DFT-r2SCAN gives CuAlSO (P2/m) a mean atomic volume of 13 Å³/atom. rev-vdW-DF2 gives Fe2Rh (Fd-3m) a mean atomic volume of 12 Å³/atom. DFT-HSE06 predicts that W3Ta2C5 (Amm2, No. 38) has a near-Fermi-level density of states (DOS, window half-width ≈ 0.2 eV) of 0.407 states/eV per atom. DFT-r2SCAN predicts that Ag2CuC3N3SeS2 (Cm, No. 8) has a mean atomic volume of 21 Å³/atom. SevenNet-l3i5 (machine-learned potential) gives Heusler InAu2Y (Fm-3m, No. 225) a min. optical phonon freq. at Γ (imag. as negative) of 51.31 cm^-1. G0W0+BSE gives magnesium carbodiimide (R-3m, No. 166) (biaxial ε_∥ = +1%, (0001) plane) a binding energy E_bind of the lowest momentum-direct exciton of 1.363 eV and a 589 nm refractive index with excitonic contributions included of 1.840. MVS predicts that PdCo5 (P-3m1, No. 164) (under 15 GPa) has a near-Fermi-level density of states (DOS, window half-width ≈ 0.2 eV) of 0.954 states/eV per atom, a spin polarization near E_F of -72.38 % and a largest on-site spin moment of 1.918 Bohr magnetons. DFT-PBEsol gives epsilon-SnAg3 (Pmmn, No. 59) (uniaxial [010] strain of +0.75%) a mean atomic volume of 18 Å³/atom. In experiments on unstrained SnAg3 (Pmmn), the volume is 18.49 Å³/atom (diffraction).